Computed values

| Formula | Space group | Case | Method | Remark | Result | experiment |
|---|---|---|---|---|---|---|
| intermetallic CoNiAl2 | P4/mmm | (110) surface, 8.2 Å film | DFT (PBEsol) | - | work function 4.89 eV | - |
| Pt1 S2 Se2 Sn1 | Pm | P_Se defect (next to 1 Pt and 2 Sn), 1 in 8 | PBE+D3(BJ) | - | substitution energy 1.24 eV | - |
| CoNiTi2O6 | R3 | - | r2SCAN meta-GGA | not the ground state | largest spin moment on one atom 2.486 μB | - |
| B2 CuPd | Pm-3m | - | EAM (force field) | - | volume 13.7 Å³ per atom | volume = 13.34 Å³/atom (diffraction) |
| ZnRh2O4 | Fd-3m | neutral O vacancy, 56-atom cell, from the pure elements | SevenNet-l3i5 (machine-learned potential) | - | formation energy 2.98 eV | - |
| Al2 As1 Ga2 P3 | Pm | As_i^{0} defect, 32-atom cell, from the pure elements | DFT (PBEsol) | - | formation energy 3.71 eV | - |
| B3 AlSb | - | (110) surface, 8.8 Å film | LAK | - | electron affinity 3.91 eV | electron affinity = 3.65 eV (single crystal, (110) face, photoelectric threshold minus gap) |
| HfZrO4 | Cmmm | (100) surface, 13.7 Å film | DFT (PBE) | doubtful: it includes the strain energy of another functional's geometry | surface energy 0.87 J/m² | - |
| YAl3N4 | Pmmm | - | DFT-LDA | - | density 4.769 g/cm³; mean distance to the nearest neighbour 2.060 Å; lattice constant a 2.976 Å; lattice constant b 4.400 Å; lattice constant c 6.007 Å; mean distance from Al to its 6 nearest neighbours 2.114 Å | - |
| tetragonal WSi2 | I4/mmm | As substituting for Si, 25% As | DFT-LDA | - | density of states within about 0.4 eV of the Fermi level 0.272 states/eV per atom | - |
| intermetallic TaMn | Cmmm | (100) surface, 11.1 Å film | DFT-LDA | - | density of states within about 0.2 eV of the Fermi level 0.896 states/eV per atom; spin polarisation near the Fermi level -1.97 %; largest spin moment on one atom 3.328 μB | - |
| NbW2Mo3 | Amm2 | (010) surface, 4.5 Å film | DFT (PBEsol) | doubtful: it includes the strain energy of another functional's geometry | surface energy 3.22 J/m² | - |
| molybdenum phosphide (MoP2) | Cmc2_1 | (010) surface, 11.2 Å film | revPBE | doubtful: it includes the strain energy of another functional's geometry | surface energy 1.11 J/m² | - |
| Bi1 Sb1 Se1 Te2 | - | Sn_Bi defect in a sheet, 1 in 4 | HSE06 hybrid DFT | - | theoretical gap between filled and empty levels 0.000 eV | - |
| AgHg3Li12 | Pm-3m | - | PW91 | - | volume 16.6 Å³ per atom | - |
| gallium aluminum indium oxide (Ga2AlInO6) | R3 | - | SevenNet-l3i5 (machine-learned potential) | - | volume 10.4 Å³ per atom | - |
| titanium niobium oxide (TiNbO4) | I-4m2 | (100) surface, 7.8 Å film | DFT (PBEsol) | - | density of states within about 0.2 eV of the Fermi level 0.186 states/eV per atom; largest spin moment on one atom 0.000 μB | - |
| ordered Si0.5Ge0.5 | P1 | V_Ge^{0} defect (site 1 of 6), 24-atom cell, Si-rich | r2SCAN meta-GGA | doubtful: it includes the strain energy of another functional's geometry | formation energy 3.26 eV | - |
| L21-TiNi2Al | - | V_Ti^{0} defect, 32-atom cell, from the pure elements | MACE-MPA-0 (machine-learned potential) | - | formation energy 2.51 eV | - |
| titanium tin sulfide (Ti3SnS8) | - | Bi_Ti defect in a sheet, 1 in 9 | r2SCAN meta-GGA | - | work function 6.65 eV | - |
| YScTa2O8 | P2 | neutral Y interstitial, 24-atom cell | DFT (PBE) | - | net spin moment of the cell 1 μB; largest spin moment on one atom 0.346 μB | - |
| intermetallic ScAu2 | I4/mmm | (001) surface, 4.4 Å film | WC | - | density of states within about 0.2 eV of the Fermi level 0.753 states/eV per atom | - |
| lead cadmium sulfide (PbCd4S5) | C2/m | (010) surface, 5.8 Å film | r2SCAN meta-GGA | - | ionization energy 4.89 eV | - |
| C54-TiSi2 | - | As_Si defect, under +2.4% of biaxial strain in the (001) plane, 1 in 24 | DFT (PBE) | - | lattice constant a 4.919 Å; lattice constant b 8.463 Å; lattice constant c 8.515 Å; mean distance from the doped site to its 10 nearest neighbours 2.752 Å; change in volume per atom 0.050 % | - |
| HfPtS2Te2 | Pm | - | PBE+D3(BJ) | - | volume 23.1 Å³ per atom | - |
| rhodium germanide (RhGe) | Pnma | (001) surface, 9.7 Å film | DFT-LDA | - | work function 4.63 eV | - |
| vanadium niobium oxide (VNbO4) | P2_1 | Va_O^{0} defect (site 3 of 4), 36-atom cell | r2SCAN meta-GGA | - | density of states within about 0.4 eV of the Fermi level 0.286 states/eV per atom; spin polarisation near the Fermi level 77.16 %; net spin moment of the cell 13.99 μB; largest spin moment on one atom 1.543 μB | - |
| KAg3Se2 | C2/m | neutral Se vacancy (site 2 of 2), 36-atom cell | PBE0 | - | theoretical widest gap near the Fermi level 2.104 eV; theoretical gap between filled and empty levels 2.104 eV | undoped KAg3Se2 (C2/m): band gap = 1.0 eV (powder, UV-vis spectroscopy) |
| ScIn2Al3N6 | P31m | - | DFT (PBEsol) | - | volume 12.7 Å³ per atom | - |
| Al4 F3 N3 | C2 | - | DFT (PBEsol) | - | hole mass (harmonic mean over directions) 1.845 m_e; shear modulus (Hill average) 94.37 GPa; Young's modulus (Hill average) 237.2 GPa; Poisson's ratio (Hill average) 0.257; longitudinal speed of sound in a polycrystal 9.040 km/s | - |
| Bi6 S1 Se2 Te6 | - | sheet | revPBE+D3(BJ) | doubtful: it includes the strain energy of another functional's geometry | energy of mixing from Bi2SeTe2 and Bi2STe2 as such sheets 2.282 meV/atom | - |
| Cl1 O3 Rb1 | R3m | Sr_Rb defect, 25% Sr | DFT (PBE) | - | net spin moment of the cell 1 μB; largest spin moment on one atom 0.098 μB | - |